- Ti<sub>2</sub>Ge<sub>5</sub>C<sub>7</sub> (R3m, rhombohedral), -1.2% biaxial strain parallel to (0001): DFT-PBEsol static dielectric constant κ 16.4
- ScZrNi<sub>4</sub>Ga<sub>2</sub> (P-6m2, hexagonal): MACE-MPA-0 (machine-learned potential) lowest Γ-point phonon frequency excluding acoustic modes (imaginary reported as negative) 95.00 cm-1
- CdZn4S2Te3 (R3m), -1.6% biaxial strain in the (10-10) plane: hybrid DFT (HSE06) lowest Γ-point phonon frequency excluding acoustic modes (imaginary reported as negative) 27.94 cm-1
- WTi<sub>3</sub>C<sub>4</sub> (I4/mmm, tetragonal): rev-vdW-DF2 (remark: doubtful: it includes the strain energy of another functional's geometry) E<sub>form</sub> -0.83 eV/atom
- InGaAl3As5 (Imm2): hybrid DFT (HSE06) bulk modulus B<sub>0</sub> 71 GPa
- Y<sub>2</sub>IrCuC (P4/mmm, tetragonal): DFT (LDA) volume per atom 17.9 Å³ per atom
- ordered ZrZnAl<sub>1.5</sub>In<sub>0.5</sub> (Fmmm, orthorhombic): hybrid DFT (HSE06) volume per atom 17.7 Å³ per atom
- cesium hexachlororuthenate(IV) (Fm-3m, cubic): DFT (LDA) (remark: doubtful: it includes the strain energy of another functional's geometry) E<sub>form</sub> -1.45 eV/atom
- ZrTaAg (P4/nmm): DFT (r2SCAN) mean density of states in a window of roughly ±0.4 eV centred on E<sub>F</sub> 0.820 states/eV per atom
- Sr<sub>6</sub>S<sub>5</sub>Se (C2/m, monoclinic), +0.75% biaxial strain parallel to (001): DFT (r2SCAN) (remark: without LO-TO splitting) top zone-centre optical mode 237 cm-1
- K<sub>2</sub>PtSe<sub>2</sub> (Immm, orthorhombic): DFT-PBEsol (remark: without LO-TO splitting) top zone-centre optical mode 219 cm-1
- Mg<sub>2</sub>YPd<sub>2</sub> (I4/mmm, tetragonal): r2SCAN+SOC theoretical bandgap energy 0.00 eV
- AgSn<sub>2</sub> (Fm-3m, cubic), in the unit cell of CuSn<sub>2</sub>: rSCAN (remark: doubtful) mean density of states in a window of roughly ±0.2 eV centred on E<sub>F</sub> 0.407 states/eV per atom, avg. Fermi velocity v<sub>F</sub> 11.99 10⁵ m/s
- Ca2CdTe3 (P-3m1), on the lattice of Ca2MgTe3: SCAN+rVV10 theoretical E<sub>g</sub> (direct) 1.986 eV
- Ca2BiSb2 (Immm), +2.4% biaxial strain in the (100) plane: rev-vdW-DF2 lowest Γ-point phonon frequency excluding acoustic modes (imaginary reported as negative) 46.29 cm-1
- Cs<sub>2</sub>ScInI<sub>4</sub>Br<sub>2</sub> (P-1, triclinic): DFT-PBEsol volume per atom 41.3 Å³ per atom
- La<sub>3</sub>In<sub>2</sub>Ga (P-3m1, trigonal), uniaxial strain ∥ [11-20]: -1.5%: mBEEF mean density of states in a window of roughly ±0.2 eV centred on E<sub>F</sub> 0.577 states/eV per atom
- Sn<sub>2</sub>OF<sub>2</sub> (C2/m, monoclinic): rVV10 volume per atom 18.9 Å³ per atom [experiment: volume 18.87 Å³/atom (diffraction)]
- LaAu<sub>2</sub>Zn<sub>2</sub> (I4/mmm, tetragonal), +1.5% strain along the [001] axis, no transverse cell relaxation: DFT-PBEsol theoretical bandgap energy 0.00 eV
- Ta<sub>4</sub>V<sub>3</sub> (P6/mmm, hexagonal): BLYP theoretical bandgap energy 0.00 eV
- BaSrLaHfO<sub>6</sub> (Cm, monoclinic): HSEsol (remark: doubtful: a missing or small moment may come from starting with too little spin, or none) mean density of states in a window of roughly ±0.4 eV centred on E<sub>F</sub> 0.678 states/eV per atom
- anti-CdI2-type dititanium oxide, uniaxial strain ∥ [1-100]: -1%: SevenNet-l3i5 (machine-learned potential) E(ε) − E(0) 1.043 meV/atom, tension-positive uniaxial stress -2.692 GPa
- indium niobate (C2/m, monoclinic), in the unit cell of GaNbO<sub>4</sub>: DFT-PBEsol (remark: without LO-TO splitting) top zone-centre optical mode 1004 cm-1 [experiment: unstrained InNbO4 (P2/c): highest zone-centre phonon 817 cm⁻¹ (powder, Raman spectroscopy)]
- In2PdNi (P4/mmm), +4.5% shear strain between [001] and [100]: DFT-PBEsol mean density of states in a window of roughly ±0.2 eV centred on E<sub>F</sub> 0.401 states/eV per atom, avg. Fermi velocity v<sub>F</sub> 7.827 10⁵ m/s, E(ε) − E(0) 6.341 meV/atom, stress in shear 2.876 GPa
- B4P2AsSb (P-4m2): DFT-PBEsol effective mass of electrons 0.30 m0
- ScRu<sub>6</sub>P<sub>4</sub> (P-6m2, hexagonal): DFT (r2SCAN) lattice parameter a 6.886 Å, cell length c 3.653 Å, theoretical density 8.584 g/cc, mean distance to the closest neighbouring atom 2.386 Å [experiment: a = 6.9, c = 3.625 Å (single crystal, single-crystal X-ray diffraction)]
- rhombohedral bismuth ferrite, -1% biaxial strain parallel to (0001): DFT-PBEsol net magnetic moment μ 0.00 μ_B/atom [experiment: BiFeO3 (perovskite): saturation moment per atom 0.01 μB (in a saturating field, 5 K, weak ferromagnetism of canted antiferromagnet, epitaxial film, SQUID magnetometry)]
- Hf<sub>2</sub>Mn<sub>3</sub>Fe (R-3m, rhombohedral): HSEsol (remark: doubtful; without LO-TO splitting) top zone-centre optical mode 350 cm-1
- CsLiTeBr<sub>4</sub>Cl<sub>2</sub> (C2, monoclinic): LAK theoretical bandgap energy 2.96 eV
- RbYS2 (P63/mmc): DFT-PBEsol volume per atom 26.4 Å³ per atom [experiment: RbYS2 (R-3m): volume 26.95 Å³/atom (302 K, diffraction)]
- beta-SrBr2 (Fm-3m): PET-OMAD-S+D3(BJ) (machine-learned potential) volume per atom 31.2 Å³ per atom [experiment: SrBr2 (P4/n): volume 32.08 Å³/atom (diffraction)]
- In2Ga3P2As3 (Imm2): DFT-PBEsol lowest Γ-point phonon frequency excluding acoustic modes (imaginary reported as negative) 47.94 cm-1